1. AlB$_5$N$_5$P [Cm, monoclinic]: LDA (remark: doubtful: it includes the strain energy of another functional's geometry) formation enthalpy -1.14 eV atom⁻¹
2. RuNbO4 [Cmmm]: PBE formation enthalpy -1.79 eV atom⁻¹
3. Hf2Ti3N5 [I4/mmm]: r²SCAN formation enthalpy -1.97 eV atom⁻¹
4. NbWO$_4$ [Pmn2$_1$, orthorhombic]: PBEsol (remark: doubtful: it includes the strain energy of another functional's geometry) formation enthalpy -2.26 eV atom⁻¹
5. W$_2$TaN$_3$ [P$\bar{6}$m2, hexagonal]: SevenNet-0 (machine-learned potential) formation enthalpy -0.47 eV atom⁻¹
6. iridium monosilicide (IrSi) [P2$_1$3, cubic]: PET-OMat-S (machine-learned potential) formation enthalpy -0.59 eV atom⁻¹; vs observed: IrSi (Pnma): formation enthalpy = -127.6 kJ/mol (powder, high-temperature mixing calorimetry)
7. BeZn$_2$Se$_3$ [Immm, orthorhombic]: PBEsol formation enthalpy -0.35 eV atom⁻¹
8. ordered CdTe$_{0.75}$Se$_{0.25}$ [P$\bar{4}$3m, cubic]: revPBE+D3(BJ) formation enthalpy -0.34 eV atom⁻¹
9. WHg3 [I4/mmm]: SevenNet-l3i5 (machine-learned potential) formation enthalpy 0.99 eV atom⁻¹
10. CdGeAs$_4$C$_2$ [P$\bar{6}$m2, hexagonal]: MACE-MPA-0 (machine-learned potential) formation enthalpy 0.82 eV atom⁻¹
11. Sn2RuTaO6 [Fm-3m]: PBEsol formation enthalpy -1.62 eV atom⁻¹
12. GeSb2Se4 [I-4m2]: vdW-DF-C09 formation enthalpy -0.18 eV atom⁻¹